{"compound": "CuAu-ordered CuInS2", "space_group": "P-4m2", "method": "DFT-PBEsol", "mean atomic volume [Å3/atom]": 20.8, "expt.": "CuInS2 (I-42d): volume = 21.04 Å³/atom (diffraction)"}
{"compound": "MgPtSn", "space_group": "No. 216", "system": "neutral vacancy on the tin sublattice, 24-atom cell, from the pure elements", "method": "SevenNet-0 (machine-learned potential)", "formation enthalpy [eV]": 2.51}
{"compound": "Hf2Rh", "space_group": "No. 227", "system": "tantalum dopant on a hafnium site (6-fold site), 1 in 16", "method": "vdW-DF-cx", "remark": "doubtful: it includes the strain energy of another functional's geometry", "energy of substitution [eV]": 0.60}
{"compound": "BiNa3O4", "space_group": "No. 139", "method": "DFT-r2SCAN", "mean atomic volume [Å3/atom]": 12.8, "expt.": "BiNa3O4 (P2/c): volume = 13.08 Å³/atom (diffraction)"}